{"formula": "AlB2-type ZrB2", "sg": "P6/mmm", "xc": "SevenNet-l3i5 (machine-learned potential)", "volume [Å³/atom]": 10, "experiment": "volume = 10.18 Å³/atom (diffraction)"}
{"formula": "Mg2SiS4", "sg": "Fd-3m", "xc": "GGA-PBEsol", "formation energy [eV/atom]": -1.0}
{"formula": "intermetallic Pt3Hg2", "sg": "P-3m1", "xc": "r²SCAN", "remark": "without LO-TO splitting", "highest zone-center phonon frequency [cm-1]": 163}
{"formula": "zinc-blende BeSe", "sg": "F-43m", "case": "-1.2% biaxial strain in the (111) plane", "xc": "r²SCAN", "remark": "without LO-TO splitting", "highest zone-center phonon frequency [cm-1]": 511, "experiment": "BeSe (F-43m): highest zone-centre phonon = 501 cm⁻¹ (film, Raman scattering)"}